Calculated properties

LiZnIn3Bi4 (R3m) / r2SCAN+rVV10 / total magnetic moment per atom 0.0 μB per atom
Y2NiO5 (No. 12) / r2SCAN+U / mean atomic volume 12 Å³/atom
La2Co4Al (P-6m2) / r²SCAN / mean atomic volume 18 Å³/atom
RaBiO3 (No. 148) / r²SCAN / formation energy per atom -1.9 eV atom⁻¹
Sb4As2Te3 (No. 164) / r2SCAN+D4 / mean atomic volume 30 Å³/atom
R-niobium pentoxide, treated as non-magnetic / r2SCAN+rVV10 / mean atomic volume 14 Å³/atom [measured: Nb2O5 (C2/m): volume = 14.64 Å³/atom (diffraction)]
LiSbS2 (No. 164) / HSE06 / theoretical direct band gap 1.61 eV
Ga3Al2N5 (No. 187) / r²SCAN / theoretical direct band gap 2.49 eV [measured: Al0.4Ga0.6N (alloy, wurtzite, P63mc): band gap = 4.22 eV (film, 295 K, optical transmission)]
Sr2ON2 (I41/amd) / r²SCAN / volumetric mass density 4.51 g/cc / formation energy with respect to competing phases 40 meV/atom / cohesive energy (E_coh) 4.74 eV atom⁻¹
nickel metavanadate (No. 14) / r2SCAN+U / formation energy per atom -2.1 eV atom⁻¹
LiBaLaTeO6 (No. 146), (20-25) slab / r2SCAN+rVV10 / surface energy per unit area 1.1 J m-2
MnIr2B2 (P-3m1) / r²SCAN / max. atomic moment 4.04 Bohr magnetons / saturation magnetization 0.00 T / abs((N_↑ − N_↓)/(N_↑ + N_↓)) at E_F 0.00 % / energetic preference for ferromagnetism over the lowest-lying alternative ordering -4 meV per magnetic atom
Ag4NiTe4 (No. 14) / r2SCAN+rVV10 / formation energy per atom -0.1 eV atom⁻¹
Mo2CoAs3 (No. 167) / r2SCAN+rVV10 / formation energy per atom -0.2 eV atom⁻¹
InGaS3 (No. 169), (11-20) slab / r2SCAN+rVV10 / IP 6.4 eV
Ti3WN6 (No. 193) / r²SCAN / volumetric mass density 6.26 g/cc / cohesive energy (E_coh) 6.00 eV atom⁻¹ / DOS at E_F 0.199 per eV per atom
Au2RuTe3 (Pca21) / r2SCAN+rVV10 / mean atomic volume 22 Å³/atom
NiPd2O5 (C2/m) / r2SCAN+U / mean atomic volume 12 Å³/atom
SmGdCrNiSi4 (No. 59) / r2SCAN+DMFT at 600 K with a fixed double counting, paramagnetic (remark: 4f levels left out; 4f moments left out) / paramagnetic DMFT band gap 0.0 eV / instantaneous local moment (DFT+DMFT) 2.72 Bohr magnetons / long-time local moment from DMFT 1.94 Bohr magnetons
Cs2Cu3SbF11 (No. 6) / r2SCAN+U / max. atomic moment 0.80 Bohr magnetons / saturation magnetization 0.00 T / energetic preference for ferromagnetism over the lowest-lying alternative ordering -20.9 meV per magnetic atom
Cu2MoO6 (No. 12) / r²SCAN (remark: the magnetic order is undecided) / max. atomic moment 0.60 Bohr magnetons / saturation magnetization 0.00 T / energetic preference for ferromagnetism over the lowest-lying alternative ordering -44 meV per magnetic atom
Ba5Sc2Ru2O13 (No. 63) / r²SCAN / theoretical electronic band gap 1.0 eV
Hg3As4O12Cl2 (P-1) / r2SCAN+rVV10 / total magnetic moment per atom 0.0 μB per atom
Mn2WO7 (No. 9) / r2SCAN+U+rVV10 / volumetric mass density 6.79 g/cc / formation energy with respect to competing phases 87 meV/atom
Y4MnFe3O12 (No. 14) / HSE06 / theoretical fundamental gap including spin–orbit effects 2.18 eV
TaCuSi (Pnma), (101) surface / r²SCAN / E_vac − E_F 4.9 eV
Hg2Zn3Te5 (No. 154) / r2SCAN+rVV10 / mean atomic volume 28 Å³/atom
AgAsSe3 (No. 12) / r2SCAN+rVV10 / theoretical direct band gap 0.51 eV
CdZnO2 (No. 115) / r²SCAN / formation energy per atom -1.4 eV atom⁻¹
rocksalt germanium selenide (No. 225), (100) slab / PBEsol / IP 4.3 eV [measured: GeSe (orthorhombic layered, Pnma): ionisation energy = 5.12 eV ((100) face, UPS)]
YFe3Ir2 (No. 191) / r²SCAN / shear elastic modulus 57 GPa / Young's modulus 153 GPa
V4SiS8 (No. 216) / r²SCAN / shear elastic modulus 48 GPa / Young's modulus 116 GPa